Computed values

When BeTe (F-43m) is measured, the bulk modulus is 66.8 GPa (zinc blende (B3), powder, 300 K). Within hybrid DFT (HSE06), BeTe (space group F-43m) is found to have an incompressibility of 60 GPa.
As measured, Ba3GeS5 (Pnma) has a band gap of 3.0 eV (orthorhombic, single crystal). Within r2SCAN+D4, orthorhombic Ba3GeS5 (space group Pnma) is found to have a calculated band gap of 2.53 eV.
Experimentally, TiOCl (Pmmn) has a bulk modulus of 31 GPa (orthorhombic layered oxyhalide, ambient-pressure phase, 300 K, synchrotron x-ray powder diffraction). TiOCl (space group Pmmn) was studied in LDA, Reuss's bound, as under hydrostatic pressure, where its incompressibility equals 31 GPa.
Experimentally, LaPO4 (P21/c) has an optical gap of 8.0 eV (host exciton creation energy near 10 K). LaPO4 (space group P21/c) (on the r2SCAN structure) was studied in B3LYP, where its calculated lowest direct bandgap equals 7.77 eV.
Within DFT (LDA), monoclinic Sr2YbNbO6 (space group P21/c) is found to have a formation energy from the elements of -3.32 eV/atom.
Within DFT (LDA), tetragonal BaCuSeF (space group P4/nmm) is found to have a formation energy from the elements of -2.15 eV/atom.
In the lab, CsPbI2Br (P21/m) shows a volume of 48.16 Å³/atom (295 K, diffraction). Within AM05, orthorhombic CsPbI2Br (space group Pnma) is found to have an average volume per atom of 45.8 Å³ per atom.
Experiment gives Sb2O5 (C2/c) a = 12.65, b = 4.78, c = 5.42 Å (powder, X-ray diffraction, on the paper's own axes). monoclinic Sb2O5 (space group C2/c) was studied in HSE06+D3, where its unit cell dimension a equals 12.585 Å, its cell length b equals 4.752 Å, its c equals 5.403 Å and its angle between the a and c axes equals 103.97 deg.